Calculated properties

At the DFT-HSE06 level, a neutral La-site vacancy (next to 4 Ba and 8 La) in La4Ba (space group I4/mmm, tetragonal) (25-atom cell) shows a density of states N(E) averaged over approximately EF ± 0.4 eV of 1.293 states/eV per atom.
According to DFT-PBEsol, Sb on the Se site in a sheet of Mg2SeI2 (1 in 7) has an E_vac − E_CBM of 5.1 eV.
At the DFT-r2SCAN level, Eu substituting for Sr (next to 12 Al, 1 Ca and 3 Sr) in Sr3CaAl8 (space group Cm) (1 in 9) shows a density of states N(E) averaged over approximately EF ± 0.4 eV of 0.577 states/eV per atom, a spin polarisation near the Fermi level of 20.84 %, a net spin magnetization integrated over the cell of 7.203 μ_B and a largest atomic spin magnetic moment of 6.512 μ_B.
According to DFT-HSE06, In4CuPt2 (space group R-3m, rhombohedral) has a density of states N(E) averaged over approximately EF ± 0.4 eV of 0.386 states/eV per atom.
According to DD-r2SCANH, Se on the Nb site in ilmenite-type NbLiO3 (space group R-3, rhombohedral) (1 in 8) has a calculated ε(lowest unoccupied) − ε(highest occupied) of 2.541 eV, a net spin magnetization integrated over the cell of 1 μ_B and a largest atomic spin magnetic moment of 0.166 μ_B.
At the GW (G₀W₀@r2SCAN) level, Sb2Te3Se2 (space group Cm, monoclinic) (remark: doubtful) shows a calculated energy gap of 0.5 eV.
At the DFT-r2SCAN level, WTa3N4 (space group C2, monoclinic) shows a mean separation ⟨d⟩ between tungsten and its 6 closest neighbors of 2.220 angstrom and a mean separation ⟨d⟩ between tantalum and its 6 closest neighbors of 2.217 angstrom.
According to r2SCAN+rVV10, Sn on the Ga site in GaCsS3 (space group P21/c, monoclinic) (1 in 8) has a ΔE_sub of 2.1 eV.
At the DFT-r2SCAN level, the (010) surface of PbSbO2I (space group P21/m) (10.6 Å film) shows a calculated minimum direct band gap of 2.836 eV. In the lab, bulk PbSbO2I (alloy, I4/mmm) shows a band gap of 2.48 eV (UV/Vis diffuse reflectance).
At the BEEF-vdW level, H substituting for O in HfGeO4 (space group I41/a) (1 in 16) shows a net spin magnetization integrated over the cell of 1 μ_B and a largest atomic spin magnetic moment of 0.283 μ_B.
At the DFT-r2SCAN level, CoTlCl3 (space group P63/mmc, hexagonal) shows a lattice constant a of 6.918 angstrom and a lattice parameter c of 5.917 angstrom. In experiments on it, a = 6.907, c = 5.981 Å (X-ray powder photographs).
At the RS-DDH level, a neutral Rb-site vacancy in Zn3Rb2O4 (space group C2/c, monoclinic) (36-atom cell) shows a calculated ε(lowest unoccupied) − ε(highest occupied) of 0.000 eV, a net spin magnetization integrated over the cell of 1 μ_B and a largest atomic spin magnetic moment of 0.146 μ_B.
At the DFT-r2SCAN level, a neutral H interstitial in SrY2Te4 (space group P2/m) (28-atom cell, from the pure elements) shows a formation enthalpy of 1.7 eV.
At the SevenNet-0 (machine-learned potential) level, CoIr (space group P-6m2, hexagonal) shows an average volume per atom of 13 A^3/atom.
At the DFT-HSE06 level, Ta on the Zr site in PtZr4Si (space group P4/mcc, tetragonal) (6.25% Ta) shows a density of states N(E) averaged over approximately EF ± 0.4 eV of 0.701 states/eV per atom.
At the DFT-r2SCAN level, ScYSe2 (space group R3m, rhombohedral) shows a density of states N(E) averaged over approximately EF ± 0.4 eV of 0.441 states/eV per atom.
According to DFT-PBEsol, the (10-10) surface of CuMgP (space group P-62m, hexagonal) (21.7 Å film) has a work function of 3.2 eV.
According to MACE-MPA-0 (machine-learned potential), a neutral La-on-Pt antisite (4-fold site) in La2IrPt3Si4 (space group P-4m2) (40-atom cell, from the pure elements) has a formation enthalpy of 3.4 eV.
According to mBEEF, a neutral Mg-site vacancy (site 3 of 5) in SnInMg14 (space group P4/mmm, tetragonal) (32-atom cell, from the pure elements) (remark: doubtful: it includes the strain energy of another functional's geometry) has a formation enthalpy of 0.7 eV.
According to r2SCAN+rVV10, a sheet of SnAt2 (space group P63mc) (3 layers) has an average nearest-neighbor distance ⟨dNN⟩ of 3.263 angstrom, a thickness excluding van der Waals radii of 18.36 angstrom and an average interlayer distance d of 7.230 angstrom.
At the AM05 level, Ca on the Y site in Ga2PdY3Mg3 (space group P31m, trigonal) (1 in 9) shows a density of states N(E) averaged over approximately EF ± 0.4 eV of 0.754 states/eV per atom.
According to r2SCAN+rVV10, B substituting for C in Ti2VCN2 (space group I4mm) (1 in 5) has a density of states N(E) averaged over approximately EF ± 0.4 eV of 0.458 states/eV per atom.
According to DFT-HSE06, S substituting for Cl in Cs2PuCl6 (space group P-3m1) (1 in 18) has a calculated largest energy gap near the Fermi level of 2.087 eV, a calculated ε(lowest unoccupied) − ε(highest occupied) of 2.087 eV, a net spin magnetization integrated over the cell of 11 μ_B and a largest atomic spin magnetic moment of 4.246 μ_B.
At the DFT-HSE06 level, a neutral Cd-site vacancy in Zn2Cd3MgO6 (space group R3, rhombohedral) (24-atom cell, from the pure elements) (remark: doubtful: it includes the strain energy of another functional's geometry) shows a formation enthalpy of 5.9 eV.